Calculated properties

When Ba(N3)2 (P21/m) is measured, the static permittivity is 7.7. r2SCAN gives Ba(N3)2 (barium azide) (P21/m) a static dielectric constant of 7.
When CdS (P63mc) is measured, the static permittivity is 9.53 (single crystal, SAW substrate). RPBE gives wurtzite cadmium sulfide (P63mc) a static dielectric constant of 10.
BLYP gives cristobalite-type boron phosphate a static dielectric constant of 5.
Measurements on LiF (Fm-3m) find a static permittivity of 9.27 (293 K, at 1 MHz). PBE+D3 predicts that LiF (lithium fluoride) has a static dielectric constant of 9.
Experimentally, La2MgTiO6 (P21/c) has a static permittivity of 29 (ceramic, microwave frequency). LDA gives double perovskite lanthanum magnesium titanate a static dielectric constant of 31.
In experiments on LiMgVO4 (Cmcm), the static permittivity is 9.1 (microwave dielectric measurement). RPBE gives lithium magnesium vanadium oxide (LiMgVO4) (Cmcm) a static dielectric constant of 10.
Measurements on CdSnP2 (I-42d) find a static permittivity of 11.8 (chalcopyrite, 300 K, unpolarized, infrared). r2SCAN+rVV10 gives chalcopyrite cadmium tin phosphide a static dielectric constant of 13.
In the lab, MoSe2 (P63/mmc) shows a static permittivity of 20 (in the basal plane). HSEsol gives 2H-molybdenum diselenide a static dielectric constant of 12.
Experiment gives Be3Al2Si6O18 (P6/mcc) a static permittivity of 6.75 (beryl). r2SCAN+rVV10 gives beryl (Be3Al2Si6O18) a static dielectric constant of 5.
HSE06 gives Eu2W3O12 (europium(III) tungstate) (C2/c) a static dielectric constant of 11.
When MgNb2O6 (Pbcn) is measured, the static permittivity is 21 (ceramic, 298 K). revPBE gives columbite magnesium niobate a static dielectric constant of 26.
As measured, Li2SO4·H2O (P21) has a static permittivity of 5.6 (298 K, epsilon11 component). HSE06+D3 predicts that Li2SO4·H2O (P21) has a static dielectric constant of 6.
Measurements on SrS (Fm-3m) find a static permittivity of 9.4. revPBE gives rock-salt SrS (Fm-3m) a static dielectric constant of 12.
In experiments on CdCr2Se4 (Fd-3m), the static permittivity is 14.2 (spinel, 295 K). r2SCAN+D4, with HSE06's ε∞ gives spinel cadmium chromium selenide (Fd-3m) a static dielectric constant of 11.
Measurements on KN3 (I4/mcm) find a static permittivity of 6.9. revPBE+D3 gives tetragonal KN3 (I4/mcm) a static dielectric constant of 6.
When Y3Fe5O12 (Ia-3d) is measured, the static permittivity is 15 (garnet, commercial microwave garnet). BLYP gives Y3Fe5O12 (YIG) (Ia-3d) a static dielectric constant of 31.